A15 trimolybdenum silicide; r2SCAN; volume 14.6 Å³/atom [experiment: volume = 14.61 Å³/atom (diffraction)]
palladium (space group Fm-3m), at 10 GPa; PBE; density of states within about 0.2 eV of the Fermi level 2.138 states/eV per atom; mean Fermi velocity 2.907 10⁵ m/s; Drude plasma energy (mean over directions) 7.377 eV; resistivity times mean free path, ρλ (mean over directions) 4.164 10⁻¹⁶ Ω m² [experiment: Pd (Fm-3m) at ambient pressure: plasma energy = 5.46 eV (Drude fit by eye to infrared optical constants)]
GaAl2P3 (space group P3m1); PET-OMAD-S (machine-learned potential); shear modulus (Hill average) 43.17 GPa; Young's modulus (Hill average) 110.0 GPa; elastic constant C11 147.9 GPa; elastic constant C12 52.92 GPa; elastic constant C13 43.44 GPa; elastic constant C33 156.8 GPa
rock-salt calcium oxide, at 5 GPa; PBE0; calculated smallest direct gap 6.882 eV [experiment: CaO (NaCl structure, Fm-3m) at ambient pressure: smallest direct gap = 6.88 eV (2 K, at X)]
ordered Ge0.5Si0.5C (space group P-4m2); PBEsol on HSE06 bands + spin-orbit coupling (remark: doubtful); hole mobility at 300 K (along the stress) 368.6 cm²/(V s); hole mobility at 300 K (across the stress, on average) 379.1 cm²/(V s)
B11 CuTi, +3% biaxial strain in the (001) plane, other dimensions held; EAM (force field); energy relative to the unstrained cell 16.42 meV/atom; mean in-plane stress, positive in tension 5.382 GPa
PtMo (space group Pmma); PBE; volume 15.4 Å³/atom
wurtzite zinc telluride, +2.4% uniaxial strain along [0001], other dimensions held; GLLB-SC; calculated smallest direct gap 1.914 eV [experiment: ZnTe (P63mc): band gap = 2.3 eV (nanostructure, micro-photoluminescence of single nanowires at room temperature)]
rosiaite (lead metaantimonate), -1% biaxial strain in the (0001) plane; PBEsol; electron effective mass 0.39 m_e
rock-salt ScN (space group Fm-3m); PBEsol; volume 11.1 Å³/atom [experiment: volume = 11.39 Å³/atom (diffraction)]
ordered Ge0.75Si0.25 (space group P-4m2), -1.5% biaxial strain in the (001) plane; MACE-MPA-0 (machine-learned potential); volume 22.1 Å³/atom
ordered HgS0.5Se0.5 (space group P3m1); PBEsol; formation energy -0.18 eV/atom
Lu2YNa3S6 (space group C2/m); PET-OMAD-S (machine-learned potential); transverse speed of sound in a polycrystal 2.344 km/s; elastic Debye temperature 278.9 K
β-cristobalite silica (space group I-42d), +1.5% biaxial strain in the (001) plane; PBE+D3(BJ); volume 13.8 Å³/atom [experiment: unstrained SiO2 (P3221): volume = 13.03 Å³/atom (diffraction)]
MoTiN (space group I4_1md); PBEsol; density of states within about 0.2 eV of the Fermi level 0.819 states/eV per atom; shear modulus (Hill average) 89.77 GPa; Young's modulus (Hill average) 233.6 GPa; elastic constant C11 451.4 GPa; elastic constant C12 209.5 GPa; elastic constant C13 135.0 GPa
IrAu (space group P-6m2); PET-OMat-S (machine-learned potential); volume 16.2 Å³/atom
L12 PbPd3; LDA; elastic constant C44 72.80 GPa; Poisson's ratio (Hill average) 0.351; longitudinal speed of sound in a polycrystal 4.320 km/s; transverse speed of sound in a polycrystal 2.070 km/s; elastic Debye temperature 275.1 K
B2 YMg (space group Pm-3m); CHGNet 0.3.0 (machine-learned potential); volume 27.5 Å³/atom [experiment: volume = 27.65 Å³/atom (diffraction)]
AlBNP (space group P3m1), +1% uniaxial strain along [11-20], other dimensions held; rSCAN; hole mass (harmonic mean over directions) 0.374 m_e
galena (lead sulfide) (space group Fm-3m); PBE; longitudinal speed of sound in a polycrystal 3.567 km/s; transverse speed of sound in a polycrystal 2.032 km/s; elastic Debye temperature 224.1 K [experiment: longitudinal speed of sound = 3.649 km/s (295 K, Voigt-Reuss-Hill average of measured elastic constants), transverse speed of sound = 1900 m/s, or 1.9 km/s (300 K, ultrasonic pulse-echo), Debye temperature = 229 K (rock salt, 300 K)]
wurtzite cadmium selenide (space group P6_3mc), at 1 GPa; PET-OMAD-S (machine-learned potential); bulk modulus 56 GPa [experiment: CdSe (wurtzite, P63mc) at ambient pressure: bulk modulus = 53 GPa]
GaBAs2 (space group P-4m2), -1% biaxial strain in the (001) plane; RPBE; calculated band gap 0.27 eV
LiBa (space group Pm-3m); PBEsol; density 2.926 g/cm³; mean distance to the nearest neighbour 3.760 Å; lattice constant a 4.342 Å; mean distance from the Li site to its 8 nearest neighbours 3.760 Å
wurtzite AlN (space group P63mc), +2% biaxial strain in the (0001) plane, other dimensions held; PBEsol; electron effective mass 0.28 m_e
L12 InPt3 (space group Pm-3m); PBEsol; volume 15.9 Å³/atom [experiment: volume = 15.86 Å³/atom (diffraction)]
PtAg (space group P4/mmm); PET-MAD-S 1.6 (machine-learned potential); shear modulus (Hill average) 36.84 GPa; Young's modulus (Hill average) 102.2 GPa; elastic constant C11 238.6 GPa; elastic constant C12 99.72 GPa; elastic constant C13 129.9 GPa; elastic constant C33 168.7 GPa
Li8SO3 (space group Pm-3m); PET-OMAD-S (machine-learned potential); volume 9.7 Å³/atom
SiTi3N2 (space group Amm2); r2SCAN; longitudinal speed of sound in a polycrystal 7.110 km/s; transverse speed of sound in a polycrystal 2.904 km/s; elastic Debye temperature 409.6 K
zinc-blende InP (space group F-43m), -0.75% biaxial strain in the (111) plane; PBEsol; bulk modulus 70 GPa [experiment: unstrained InP (F-43m): bulk modulus = 71 GPa (from measured elastic constants)]
cubic boron arsenide; HSE06+D3(BJ); calculated smallest direct gap 4.129 eV [experiment: smallest direct gap = 4.12 eV (298 K, ellipsometry)]
RuWAlC (space group P-6m2); r2SCAN; density of states within about 0.2 eV of the Fermi level 0.460 states/eV per atom
rock-salt calcium selenide; PBE; electron effective mass 0.40 m_e